Calculated properties

## NaSnAs (sodium tin arsenide) [R3m, no. 160]
rMS-RPBEl results
remark: doubtful: the cell isn't fully relaxed
average volume per atom: 28.4 Å^3/atom

## tiemannite (mercury selenide), -1.5% [111] uniaxial strain, lateral dimensions fixed
DFT (r2SCAN) results
remark: without LO-TO splitting
ω_max(Γ): 120 cm⁻¹
experimental value: unstrained HgSe (F-43m): highest zone-centre phonon 133 cm⁻¹ (90 K, Raman scattering)

## wolframite-type magnesium molybdate
WC results
average volume per atom: 11.0 Å^3/atom
experimental value: MgMoO4 (C2/m): volume 13.23 Å³/atom (293 K, diffraction)

## W2S [P4/nmm], on the lattice of Nb2S
r2SCAN+D3(BJ) results
avg. NN distance r_NN: 2.570 Å
average distance from the W site to its first coordination shell: 2.855 Å

## Al₃BNP₃ [Cm, no. 8], at a pressure of 2 GPa
hybrid DFT (HSE06) results
softest optical mode frequency at q = 0 (negative if unstable): 112.3 cm⁻¹

## KHBr₂ [R3̄m, no. 166]
WC results
remark: without LO-TO splitting
ω_max(Γ): 978 cm⁻¹

## ZnInGaSnN₄ [Pm, no. 6]
DFT (r2SCAN) results
Ga–neighbour distance averaged over the 4 closest atoms: 1.975 Å
In–neighbour distance averaged over the 4 closest atoms: 2.155 Å

## ErInCu4 [F-43m], on the lattice of ErAuCu4
WC results
electronic density of states near the Fermi level (within about 0.2 eV): 3.094 states/eV per atom
spin polarization around the Fermi energy: -89.42 %
highest spin magnetic moment among all atomic sites: 2.527 μ_B

## Ti2Fe3S4 [Cm]
DFT (r2SCAN) results
remark: doubtful
magnetic moment: 0.88 μB per atom

## lithium potassium tungstate [I4̄, no. 82]
evGW0@PBEsol results
calculated E_g (direct): 7.476 eV

## Pb₃SnSe₄ (lead tin selenide) [R3̄m, no. 166]
hybrid DFT (HSE06) results
calculated band gap: 0.47 eV

## Sr₃Ca₃Pt₃Ag₂Au [C2, no. 5], +2.4% (100) biaxial strain
optB88-vdW results
average volume per atom: 27.2 Å^3/atom